PET-MAD-S 1.6+D3(BJ) (machine-learned potential) gives Sb2STe2 (C2/m) a volume of 30.0 Å³/atom.
MACE-MPA-0 (machine-learned potential) predicts that TaPd2 (Cmcm) (+1.6% biaxial strain in the (001) plane) (remark: doubtful) has a volume of 16.5 Å³/atom. Experiment gives unstrained TaPd2 (Immm) a volume of 15.36 Å³/atom (diffraction).
HSE06 predicts that La2Zr2O5Te2 (I4/mmm) (at 6 GPa) has a volume of 19.1 Å³/atom.
rigid-ion Morse (force field) gives BaSr2TiSn2O9 (P3m1, no. 156) a volume of 13.2 Å³/atom.
r2SCAN predicts that LaRhSn3 (I4mm, no. 107) has a volume of 25.1 Å³/atom.
PET-OMAD-S (machine-learned potential) gives Zr4CuRh (P4/mmm, no. 123) a volume of 18.7 Å³/atom.
HSE06 predicts that Cs2YbCl4 (I4/mmm, no. 139) (at 3 GPa) has a volume of 32.8 Å³/atom.
PBEsol predicts that YSc3In2N6 (P3m1, no. 156) (+1.5% biaxial strain in the (10-10) plane) has a volume of 12.4 Å³/atom.
r2SCAN predicts that ordered GaSb0.875As0.125 (F-43m, no. 216) has a volume of 28.1 Å³/atom.
LDA gives Zr3Sc3Ru2Au4 (I4/mmm) a volume of 17.7 Å³/atom.
HSE06 gives Hf2Ge (I4/mcm, no. 140) (+1% uniaxial strain along [110]) a volume of 19.4 Å³/atom.
PBEsol gives SrTiSi2O7 (Cmcm, no. 63) (-0.75% uniaxial strain along [001]) a volume of 12.4 Å³/atom.
HSE06 gives SrZnTeO5 (C2/c, no. 15) a volume of 13.7 Å³/atom.
SCAN+rVV10 predicts that Sr2OI2 (Ibam, no. 72) (+2% biaxial strain in the (100) plane) has a volume of 31.8 Å³/atom. As measured, unstrained Sr2OI2 (Ibam) has a volume of 31.09 Å³/atom (173 K, diffraction).
EAM (force field) predicts that Ni2Cu2Al (I4/mmm, no. 139) has a volume of 12.7 Å³/atom.
HSE06 predicts that ordered MoGe0.25Sn0.75 (P-43m, no. 215) has a volume of 28.5 Å³/atom.
PET-MAD-S 1.6 (machine-learned potential) gives ordered Cd0.25Zn0.75Te (R3m, no. 160) a volume of 30.1 Å³/atom.
PBEsol gives LiAgAl2Te3Se (Cm) a volume of 27.7 Å³/atom.
HSE06 gives Ag4Au2TaNbS8 (P-4m2, no. 115) (-1% biaxial strain in the (001) plane) a volume of 27.6 Å³/atom.
SCAN+rVV10 gives K2RhO2F (P-3m1, no. 164) a volume of 13.7 Å³/atom.
r2SCAN gives Bi3SbO2Se4 (Cm, no. 8) a volume of 25.1 Å³/atom.
HISS predicts that Ba2AgAuSb2 (Pc, no. 7) has a volume of 31.6 Å³/atom.
LDA predicts that SrZn (R-3m, no. 166) has a volume of 31.2 Å³/atom.
MACE-MPA-0 (machine-learned potential) gives NaSr2AcTeSe3 (Pm, no. 6) a volume of 32.4 Å³/atom.